{"compound": "PbBr2", "space_group": "Cmce", "system": "+0.5% biaxial strain in the (001) plane", "method": "DFT (LDA)", "calculated direct gap Eg,dir [eV]": 2.300, "experimental value": "unstrained PbBr2 (Pnma): optical gap 3.97 eV (8 K, polarized reflectance)"}
{"compound": "VW2HfN2", "space_group": "P4mm", "system": "pressure: 2 GPa", "method": "DFT (LDA)", "lattice constant a [angstrom]": 3.056, "lattice parameter c [angstrom]": 7.472, "density ρ [g/cm³]": 14.88, "average nearest-neighbor distance ⟨dNN⟩ [angstrom]": 2.115, "minimum first-shell distance around N [angstrom]": 1.974, "maximum distance from N to its first-shell neighbors [angstrom]": 2.240}
{"compound": "GaIn3Sb4", "space_group": "R3m", "method": "PET-MAD-S 1.6 (machine-learned potential)", "elastic tensor component C44 [GPa]": 20.77}
{"compound": "hafnium silicon selenide", "space_group": "P4/nmm", "method": "PET-OMat-S (machine-learned potential)", "softest optical mode frequency at q = 0 (negative if unstable) [cm^-1]": 88.33}
{"compound": "B3AlN2P2", "space_group": "P3m1", "method": "DFT (r2SCAN)", "ΔEf [eV per atom]": -0.5}
{"compound": "lithium tellurite", "space_group": "Cc", "system": "(100) biaxial strain, ε = +0.5%", "method": "mBJ", "remark": "doubtful", "harmonic mean of the directional hole effective masses [mₑ]": 2.485}
{"compound": "GaAlCu2O4", "space_group": "P312", "method": "DFT-PBEsol", "electron effective mass [mₑ]": 0.55}
{"compound": "MgSnCdO3", "space_group": "P4mm", "method": "PBE+D3(BJ)", "volume [Å3/atom]": 14}
{"compound": "Na3Li3Cl4I2", "space_group": "P2/m", "system": "-1.5% biaxial strain in the (100) plane", "method": "DFT-PBEsol", "volume [Å3/atom]": 22}
{"compound": "GaInN2", "space_group": "Cm", "system": "shear strain of +1.8% between the [100] and [010] directions", "method": "GLLB-SC", "calculated VBM–CBM gap [eV]": 1.2, "experimental value": "In0.5Ga0.5N (alloy, wurtzite, P63mc): band gap 1.75 eV (film, 295 K, optical absorption)"}
{"compound": "CuAl2-type iron distannide", "system": "ferromagnetic", "method": "WC", "density of states within about 0.4 eV of the Fermi energy [states/eV per atom]": 0.618, "spin polarisation near the Fermi level [%]": -32.05, "highest spin moment of any atom [Bohr magnetons]": 1.499, "experimental value": "FeSn2 (C16 (CuAl2 type), I4/mcm): ordered moment 1.64 μB (for Fe, 5 K)"}
{"compound": "Sc5Y2N7", "space_group": "Immm", "system": "shear strain of +1.5% between the [010] and [001] directions", "method": "DFT-PBEsol", "average nearest-neighbor distance ⟨dNN⟩ [angstrom]": 2.254, "minimum first-shell distance around Sc [angstrom]": 2.218, "maximum distance from Sc to its first-shell neighbors [angstrom]": 2.325}